DFT results

Q: What does G0W0 from r²SCAN, with spin-orbit coupling where it matters, at 300 K give for Ge3S11W4 in P-3, trigonal (start: r²SCAN, carriers: holes)?
A: The density-of-states mass of the holes by G0W0 is 3.48 mₑ.

Q: What does r2SCAN meta-GGA give for Mo2O16TaY5 in P2/c, monoclinic?
A: The bulk modulus is 128 GPa.

Q: What does r2SCAN meta-GGA give for Cs5KO7Ti2 in P-1, triclinic?
A: The shear modulus is 15 GPa and the Young's modulus is 38 GPa.

Task: estimate the r2SCAN meta-GGA result for B4SeZr3 in P-6m2, hexagonal.
Answer: volume 12.5 Å³/atom

Task: estimate the HSE06 hybrid DFT result for MnO (manganese(II) oxide) in I-4m2, tetragonal.
Answer: calculated least direct gap 1.93 eV

Task: estimate the r2SCAN meta-GGA result for Ge4SiO4Se6 in I-4.
Answer: bulk modulus 12 GPa

Q: What does DFT (PBEsol) give for SrPb(BO3)2 in R-3?
A: The refractive index by PBEsol's electronic permittivity is 1.98 and the lowest phonon that joins the band edges is 8.1 meV.

Q: What does r2SCAN meta-GGA give for Al2I4La3 in P-3m1, trigonal?
A: The shear modulus is 11 GPa and the Young's modulus is 26 GPa.

Q: What does G0W0 from r²SCAN give for Cu4MgP2 in R-3m, rhombohedral?
A: The lifetime of electrons at 2 eV by G0W0 is 14.5 fs, the inelastic mean free path of electrons at 2 eV by G0W0 is 10.4 nm, the inelastic mean free path of electrons at 5 eV by G0W0 is 2.8 nm, the lifetime of holes at 2 eV by G0W0 is 10.8 fs and the inelastic mean free path of holes at 2 eV by G0W0 is 4.3 nm.

Q: What does r2SCAN meta-GGA give for Ca3InTe4 in Pm-3m, cubic?
A: The volume is 32.1 Å³/atom.

Q: What does r²SCAN+rVV10 give for LiGeNbO5 in P21/c?
A: The volume is 12.5 Å³/atom.
Measurements on LiGeNbO5 (Pnma) find a volume of 12.18 Å³/atom (diffraction).

Task: estimate the r²SCAN+U result for Mn2O6Pt in P2_12_12, orthorhombic.
Answer: formation energy -1.46 eV/atom